Formula & Space group & System & Method & net magnetic moment μ [μ_B/atom] & lab value \\
\hline
CoAgCu & Imm2 & at 1.5 GPa & DFT-LDA & 0.6 & - \\
O4 Ta1 V1 & No. 115 & at the lattice parameters of ScTaO$_{4}$ & DFT (PBE) & 0.3 & - \\
Ag1 Al2 Co2 & No. 166 & - & DFT-LDA & 0.4 & - \\
B4 Cr3 Tl1 & No. 47 & - & r2SCAN meta-GGA & 0.8 & - \\
Ba2LaIrO6 & R-3 & - & DFT (PBEsol) & 0.2 & - \\
CaCu5-type YCo$_{5}$ & - & - & DFT (PBE) & 1.2 & saturation moment per atom = 1.367 μB \\
Lu3Al5VO14 & P321 & - & PBE+U & 0.0 & - \\
MgNi3CuP10 & R3m & - & DFT (PBE) & 0.0 & - \\